Computed values

## Ba₂Mg₂Sb₂O [P6₃/mmc, #194], neutral barium vacancy (6-fold site), supercell of 42 atoms
HSE06 results
calculated largest gap near EF: 1.258 eV
calculated HOMO-LUMO energy gap ΔEHL: 0.000 eV

## HgZn₂SeTe₂ [P3m1, #156], neutral copper interstitial defect, supercell of 36 atoms
HSE06 results
calculated largest gap near EF: 0.386 eV
calculated HOMO-LUMO energy gap ΔEHL: 0.000 eV

## tetragonal zircon BiVO₄
rMS-RPBEl results
calculated largest gap near EF: 2.746 eV
calculated HOMO-LUMO energy gap ΔEHL: 2.746 eV

## Cs₅Nb₂S₄Cl₉ [Immm, #71]
GW (G0W0 from r2SCAN) results
calculated largest gap near EF: 3.719 eV
calculated HOMO-LUMO energy gap ΔEHL: 3.719 eV

## ZnSnSi₂O₇ [C2/c, #15], cadmium at the zinc position, sublattice concentration 1/4
BLYP+U results
calculated largest gap near EF: 3.140 eV
calculated HOMO-LUMO energy gap ΔEHL: 3.140 eV

## Hg₃Zn₂Se₂Te₃ [Cm, #8]
HSE06 results
calculated largest gap near EF: 0.439 eV
calculated HOMO-LUMO energy gap ΔEHL: 0.439 eV

## Ge₃SiC₄ [P6̄m2, #187]
HSE06+D3(BJ) results
calculated largest gap near EF: 2.279 eV
calculated HOMO-LUMO energy gap ΔEHL: 2.279 eV

## K₄Cu₂PSb [Amm2, #38], barium at the potassium position (site 1 of 2), sublattice concentration 1/16
EV93 results
calculated largest gap near EF: 1.206 eV
calculated HOMO-LUMO energy gap ΔEHL: 0.000 eV

## CsLiMnTe₂ [I4̄m2, #119], chromium at the manganese position, sublattice concentration 1/5
HSE06 results
remark: not the ground state; doubtful
calculated largest gap near EF: 1.273 eV

## In₄Se₃S [P6̄m2, #187]
HSE06+D3(BJ) results
calculated largest gap near EF: 1.257 eV
calculated HOMO-LUMO energy gap ΔEHL: 1.257 eV

## Mg₂Zn₃S₄Se [Cm, #8], neutral sulfur vacancy (site 3 of 4), supercell of 30 atoms
r2SCAN results
calculated largest gap near EF: 2.581 eV
calculated HOMO-LUMO energy gap ΔEHL: 2.581 eV

## Pb₂CdSeTe₂ [P3̄m1, #164]
M05-2X results
calculated largest gap near EF: 2.837 eV
calculated HOMO-LUMO energy gap ΔEHL: 2.837 eV

## tavorite-type FeSO₄F [C2/c, #15], tin at the iron position, sublattice concentration 1/4
HSE06 results
remark: not the ground state
calculated largest gap near EF: 2.705 eV
calculated HOMO-LUMO energy gap ΔEHL: 0.167 eV
net spin magnetisation per cell: 14 Bohr magnetons
maximum atom-resolved spin moment: 4.083 Bohr magnetons

## Cd₆HgTe₇ [R3m, #160], neutral cadmium vacancy (site 6 of 6), supercell of 42 atoms
HSE06 results
calculated largest gap near EF: 0.862 eV
calculated HOMO-LUMO energy gap ΔEHL: 0.000 eV

## KNaTa2O6 [Amm2], neutral Na-on-K antisite, 40-atom cell
DD-r2SCANH results
calculated largest gap near EF: 4.456 eV
calculated HOMO-LUMO energy gap ΔEHL: 4.456 eV

## ScNiF₅ [C2/c, #15], neutral nickel-on-scandium antisite, supercell of 28 atoms
HSE06 results
remark: not the ground state
calculated largest gap near EF: 4.396 eV
calculated HOMO-LUMO energy gap ΔEHL: 0.000 eV
net spin magnetisation per cell: 11 Bohr magnetons
maximum atom-resolved spin moment: 1.942 Bohr magnetons

## Ba₂ThCu₂S₅ [C2/m, #12], neutral sulfur-on-copper antisite, supercell of 30 atoms
r2SCAN+D3(BJ) results
calculated largest gap near EF: 0.982 eV
calculated HOMO-LUMO energy gap ΔEHL: 0.036 eV
measured: undoped Ba2ThCu2S5 (C2/m): band gap = 1.86 eV (single crystal, single-crystal optical measurement)

## CaF2 [Pnma]
HSE06 results
calculated largest gap near EF: 9.966 eV
calculated HOMO-LUMO energy gap ΔEHL: 9.966 eV
measured: CaF2 (Fm-3m): band gap = 11.8 eV

## Sr2NbN3 [C2/c], Hf substituting for Nb, 1 in 4
HSE06 results
calculated largest gap near EF: 2.093 eV
calculated HOMO-LUMO energy gap ΔEHL: 1.113 eV
net spin magnetisation per cell: 1 Bohr magnetons
maximum atom-resolved spin moment: 0.624 Bohr magnetons

## Fr₂NiF₆ [Fm3̄m, #225]
HSE06 results
calculated largest gap near EF: 4.122 eV
calculated HOMO-LUMO energy gap ΔEHL: 4.122 eV

## ReO₂F₃ [P2₁/c, #14], chlorine at the oxygen position (site 2 of 2), sublattice concentration 1/16
LDA results
calculated largest gap near EF: 2.147 eV
calculated HOMO-LUMO energy gap ΔEHL: 0.565 eV

## RbLiWO₄ [I4̄, #82]
HSE06 results
calculated largest gap near EF: 6.511 eV
calculated HOMO-LUMO energy gap ΔEHL: 6.511 eV

## InGaAl2P4 [P2221], neutral P vacancy (next to 2 Al, 1 Ga and 1 In), 32-atom cell
SCAN results
calculated largest gap near EF: 0.818 eV
calculated HOMO-LUMO energy gap ΔEHL: 0.000 eV

## Ba₆HfO₈ [Fm3̄m, #225], neutral oxygen vacancy (6-fold site), supercell of 30 atoms
HSE06 results
remark: doubtful: the moment doesn't fit the electron count, so bands are partly filled on this k-mesh
calculated largest gap near EF: 1.876 eV
calculated HOMO-LUMO energy gap ΔEHL: 0.000 eV
net spin magnetisation per cell: 1.5 Bohr magnetons
maximum atom-resolved spin moment: 0.036 Bohr magnetons

## V3O7 [Pmmn]
revM11 results
remark: doubtful
calculated largest gap near EF: 8.299 eV
calculated HOMO-LUMO energy gap ΔEHL: 8.299 eV

## InAl₇As₈ [R3m, #160]
optB86b-vdW results
calculated largest gap near EF: 0.934 eV
calculated HOMO-LUMO energy gap ΔEHL: 0.934 eV

## SrPb₂Te₃ [C2/m, #12], tin at the lead position, sublattice concentration 1/10
optB88-vdW results
calculated largest gap near EF: 1.233 eV
calculated HOMO-LUMO energy gap ΔEHL: 1.233 eV

## BeP2 [C2/c], Rh substituting for P (site 1 of 5), 1 in 16
DD-RSH-CAM results
calculated largest gap near EF: 1.574 eV
calculated HOMO-LUMO energy gap ΔEHL: 1.574 eV

## Ni2SiO4 [Fd-3m], Nb substituting for Si, 1 in 4
r2SCAN results
calculated largest gap near EF: 2.019 eV
calculated HOMO-LUMO energy gap ΔEHL: 0.000 eV

## Ba2ScBiO6 [Fm-3m]
AM05 results
calculated largest gap near EF: 2.061 eV
calculated HOMO-LUMO energy gap ΔEHL: 2.061 eV

## orthorhombic CsMnO₄
vdW-DF-cx results
calculated largest gap near EF: 2.346 eV
calculated HOMO-LUMO energy gap ΔEHL: 2.346 eV

## ZrTiS₄ [C2/m, #12], bromine at the sulfur position (next to 2 Ti and 1 Zr), sublattice concentration 1/24
HSE06+D3(BJ) results
calculated largest gap near EF: 0.663 eV
calculated HOMO-LUMO energy gap ΔEHL: 0.266 eV
net spin magnetisation per cell: 1 Bohr magnetons
maximum atom-resolved spin moment: 0.531 Bohr magnetons